rhombohedral BaCu (space group R-3m) by DFT (r2SCAN) → volume 35.9 Å³ per atom
cubic VWMoRu (space group F-43m) by SevenNet-l3i5 (machine-learned potential) → volume 15.0 Å³ per atom
tetragonal ScGeO (space group P4/nmm) by DFT (r2SCAN) → volume 15.6 Å³ per atom
tetragonal ordered Ba0.8Sr0.2Au (space group P4/mmm) by PET-MAD-S 1.6 (machine-learned potential) → volume 30.7 Å³ per atom
orthorhombic ordered Mg0.5Zn0.5In2SiN4 (space group Amm2) by DFT (PBEsol) → volume 12.8 Å³ per atom
rhombohedral ScTi5Zn7 (space group R3m) by DFT (PBEsol) → volume 15.2 Å³ per atom
TiAuZnGa (space group P-1) by r²SCAN+D3(BJ)-ATM → volume 15.5 Å³ per atom
monoclinic RbCrI3 (space group C2/m) by PET-OMat-S (machine-learned potential) → volume 40.4 Å³ per atom; vs experimental value: RbCrI3 (C2): volume 37.65 Å³/atom (diffraction)
full-Heusler MnCo2Sb by DFT (r2SCAN) → volume 13.3 Å³ per atom
orthorhombic Mg2NiO4 (space group Cmmm) by BEEF-vdW → volume 10.5 Å³ per atom
Sr2HfSnO6 (space group I4/m) by DFT (PBEsol) → volume 13.3 Å³ per atom
hexagonal Hf3Nb3CoSb2 (space group P-62m) by hybrid DFT (HSE06) → volume 19.0 Å³ per atom
hexagonal Zr3Nb3Sn2Pb (space group P-62m) by PET-OMat-S (machine-learned potential) → volume 21.7 Å³ per atom
tetragonal Ta5Mo2 (space group I4/mmm) by EAM (force field) → volume 17.3 Å³ per atom
monoclinic Al2Ga4Te3S3 (space group Cm) by SCAN+rVV10 → volume 25.6 Å³ per atom
Y3CuPd3Ga4 (space group Imm2) by DFT (PBEsol) → volume 18.3 Å³ per atom
tetragonal HgS (space group P42/mnm) by DFT (PBEsol) → volume 26.9 Å³ per atom; vs experimental value: HgS (F-43m): volume 25.05 Å³/atom (diffraction)
Be2CuGaS4 (space group I-42m) by DFT (PBEsol) → volume 16.1 Å³ per atom
orthorhombic CaZnPH (space group Cmc21) by PET-OMat-S (machine-learned potential) → volume 16.9 Å³ per atom
rhombohedral CoPd3Se6 (space group R-3) by hybrid DFT (HSE06) → volume 19.7 Å³ per atom
orthorhombic Ba4Mg4As3PO2 (space group Amm2) by DFT (r2SCAN) → volume 23.3 Å³ per atom
orthorhombic Li9SiGe2 (space group Immm) by DFT (r2SCAN) → volume 14.6 Å³ per atom
L12 AgCu3 (space group Pm-3m) by DFT (PBEsol) → volume 12.8 Å³ per atom
monoclinic BaSrHfSe4 (space group Pm) by hybrid DFT (HSE06) → volume 32.5 Å³ per atom